DFT (r2SCAN) run on intermetallic V6Mo2Mn [C2/m], (010) facet, film thickness 6.4 Å finished: calculated band gap = 0.0 eV
TASK run on intermetallic SrIr2In2 [P4/nmm], (100) facet, film thickness 4.5 Å finished: calculated band gap = 0.0 eV
hybrid DFT (HSE06) run on PbS (lead sulfide) [P63/mmc] finished: calculated band gap = 0.3 eV; vs experiment: PbS (phase not stated): band gap = 0.41 eV (bulk value)
WC run on PSb2Y3 [I4/mmm], (100) facet, film thickness 4.2 Å finished: calculated band gap = 0.4 eV
hybrid DFT (HSE06) run on GeO2 [Pnma], (100) facet, film thickness 9.7 Å finished: calculated band gap = 4.6 eV; vs experiment: bulk GeO2 (rutile, P42/mnm): band gap = 4.68 eV
HSE12s run on intermetallic Ni2AgSn4 [R-3m], (0001) facet, film thickness 8.8 Å finished: calculated band gap = 0.0 eV
vdW-DF-C09 run on Ca2ZnN2 (calcium zinc nitride) [I4/mmm] finished: calculated band gap = 0.6 eV; vs experiment: optical gap = 1.6 eV (roughly, an indirect gap, at 300 K, by diffuse reflectance, on a polycrystal)
EV93 run on ordered La2Si0.5Ge0.5Br2 [P2/m] finished: calculated band gap = 0.5 eV
r2SCAN+rVV10 run on RhNbSe2Te2 [Pm], sheet, 2 layers finished: calculated band gap = 0.0 eV
hybrid DFT (HSE06) run on BaMgO2 (barium magnesium oxide) [P4/nmm], (100) facet, film thickness 11.8 Å finished: calculated band gap = 3.8 eV
TASK run on B1 SSr, (110) facet, film thickness 10.6 Å finished: calculated band gap = 3.5 eV; vs experiment: bulk SSr (rock salt, Fm-3m): band gap = 4.3 eV (indirect)
hybrid DFT (HSE06) run on intermetallic MgHfZrAg, slab cut parallel to the (110) plane, around 9 angstroms thick, outermost silver swapped out for zinc finished: calculated band gap = 0.0 eV